Simulation summary

Formula & Symmetry & System & Functional & Remark & Result & experiment \\
\hline
triclinic Fe₃Al₂Si₃ & P1̄ & Sn_Si defect (11-fold site), with 16.7% tin & DFT (PBEsol) & - & calculated energy separation between the highest filled and lowest empty states 0.088 eV & - \\
antiperovskite Rb₃AuO & - & - & DFT (PBEsol) & - & calculated energy separation between the highest filled and lowest empty states 0.079 eV & - \\
trigonal In₆PAs₂Sb₃ & P3m1 & Ge_As defect (site 2 of 2), 1 out of 6 & mBEEF & - & calculated energy separation between the highest filled and lowest empty states 0.000 eV & - \\
rhombohedral Al₈PAs₃Sb₄ & R3m & Sn_Sb defect (site 1 of 4), with 25% tin & vdW-DF2 & - & calculated energy separation between the highest filled and lowest empty states 0.000 eV & - \\
triclinic BaAg₂SnSe₃Te & P1 & - & hybrid DFT (HSE06) & - & calculated energy separation between the highest filled and lowest empty states 0.565 eV & - \\
orthorhombic BaSe₃ & Cmcm & - & DFT (PBEsol) & - & calculated energy separation between the highest filled and lowest empty states 0.000 eV; calculated widest gap in the density of states around EF 0.224 eV & BaSe3 (P-421m): band gap = 1.6 eV (powder, optical absorption edge) \\
Chevrel-phase Mo₃Se₄ & - & Te_Se defect (3-fold site), 1 out of 16 & GFN1-xTB (tight binding) & - & calculated energy separation between the highest filled and lowest empty states 0.000 eV & - \\
AlSBr & C2/m & Ge substituting for Al, 1 in 12 & HSE06+D3(BJ) & - & calculated energy separation between the highest filled and lowest empty states 0.914 eV; M_tot per cell 1 μB; maximum atom-resolved spin moment 0.211 μB & - \\
In5Ga3Se6S2 & P3m1 & Br substituting for Se (site 2 of 6), 4.17% Br & HSE06+D3(BJ) & - & calculated energy separation between the highest filled and lowest empty states 0.000 eV & - \\
TlSe-type InGaTe2 & I4/mcm & Sn substituting for Te, 1 in 16 & HSEsol & - & calculated energy separation between the highest filled and lowest empty states 0.166 eV & - \\
monoclinic Ba₂OsHO₆ & Cm & - & hybrid DFT (HSE06) & not the ground state & calculated energy separation between the highest filled and lowest empty states 1.426 eV; maximum atom-resolved spin moment 0.449 μB & - \\
monoclinic PtSSe & C2/m & Bi_Se defect (site 1 of 2), 1 out of 8 & HSE06+D3(BJ) & - & calculated energy separation between the highest filled and lowest empty states 0.000 eV & - \\
NiIn2SnO6 & R3 & neutral In interstitial, 40-atom cell & DFT (r2SCAN) & doubtful: the moment doesn't fit the electron count, so bands are partly filled on this k-mesh & calculated energy separation between the highest filled and lowest empty states 0.000 eV & - \\
Y2Sc3AlN6 & Pm & - & DFT (PBEsol) & - & calculated energy separation between the highest filled and lowest empty states 0.034 eV & - \\
monoclinic Pb₂ZrTiO₆ & Cm & V_Pb (q = 0) defect (5-fold site), periodic cell with 40 atoms & DD-RSH-CAM+SOC & - & calculated energy separation between the highest filled and lowest empty states 2.340 eV & - \\
orthorhombic In₃GaAs₃Sb & Pmm2 & - & hybrid DFT (HSE06) & - & calculated energy separation between the highest filled and lowest empty states 0.176 eV & - \\
HfMo₂O₈ & - & V_Mo (q = 0) defect in a sheet, periodic cell with 33 atoms & hybrid DFT (HSE06) & - & calculated energy separation between the highest filled and lowest empty states 2.150 eV & - \\
trigonal RbNaPb₂As₂ & P3m1 & Sb_Pb defect (site 2 of 2), 1 out of 8 & hybrid DFT (HSE06) & - & calculated energy separation between the highest filled and lowest empty states 0.000 eV & - \\
SnPt3Se8 & C2/m & Sb substituting for Pt (site 1 of 2), 1 in 6 & OFR2 & - & calculated energy separation between the highest filled and lowest empty states 0.000 eV & - \\
MgY2Te4 & I41/amd & P substituting for Te, 1 in 16 & TASK & doubtful: a missing or small moment may come from starting with too little spin, or none & calculated energy separation between the highest filled and lowest empty states 0.000 eV & - \\
chalcopyrite CdGeAs₂ & - & Cu_Cd defect, with 25% copper & DFT (PBEsol) & - & calculated energy separation between the highest filled and lowest empty states 0.000 eV & - \\
pyrite-type PdN₂ & - & - & WC & - & calculated energy separation between the highest filled and lowest empty states 0.000 eV & - \\
2H-Ge & - & Li_Ge defect, with 3.12% lithium & DFT (LDA) & - & calculated energy separation between the highest filled and lowest empty states 0.000 eV & - \\
tetragonal CsCoC₄O₄ & I4̄ & N_O defect, 1 out of 16 & HISS & - & calculated energy separation between the highest filled and lowest empty states 3.302 eV; M_tot per cell 1 μB; maximum atom-resolved spin moment 0.900 μB & - \\
monoclinic In₇NP₆ & Cm & - & DFT (r2SCAN) & - & calculated energy separation between the highest filled and lowest empty states 0.104 eV & - \\
Ge5Si7 & P2 & neutral Ge vacancy (site 3 of 3), 48-atom cell & hybrid DFT (HSE06) & - & calculated energy separation between the highest filled and lowest empty states 0.000 eV & - \\
wolframite-type GaTaO₄ & - & Al_Ta defect, 1 out of 4 & HISS & - & calculated energy separation between the highest filled and lowest empty states 3.159 eV; M_tot per cell 2 μB; maximum atom-resolved spin moment 0.818 μB & - \\
laitakarite (Bi₄Se₃) & R3̄m & Fe_Bi defect (3-fold site), with 6.25% iron & rVV10 & - & calculated energy separation between the highest filled and lowest empty states 0.000 eV & - \\
monoclinic In₄TeSe₂S & Pm & Ge_In defect (site 4 of 8), 1 out of 16 & HSE06+D3(BJ) & - & calculated energy separation between the highest filled and lowest empty states 0.000 eV & - \\
alpha-HgS & - & W_Hg defect, 1 out of 12 & MN15-L & - & calculated energy separation between the highest filled and lowest empty states 0.000 eV & - \\
orthorhombic CuSiO₃ & Pmma & Fe_Cu defect, 1 out of 8 & DFT (r2SCAN) & not the ground state & calculated energy separation between the highest filled and lowest empty states 0.072 eV & - \\
trigonal In₄NP₃ & P3m1 & - & r2SCAN+D4 & - & calculated energy separation between the highest filled and lowest empty states 0.000 eV & - \\